Simulation summary

CdCsSe3Y (space group Cmcm), +2% (010) biaxial strain | HSE06@PBE | calculated band gap: 2.95 eV [measured: CdCsSe3Y (Cmcm): optical gap 2.54 eV (for light along the 11.1 Å axis, at an unstated temperature, by optical absorption, on a single crystal)]
TiO2 (space group Fm-3m), on the lattice of HfO2 | HSE06 | calculated band gap: 2.29 eV [measured: TiO2 (TiO2(B)): band gap 3.0 eV (n-type)]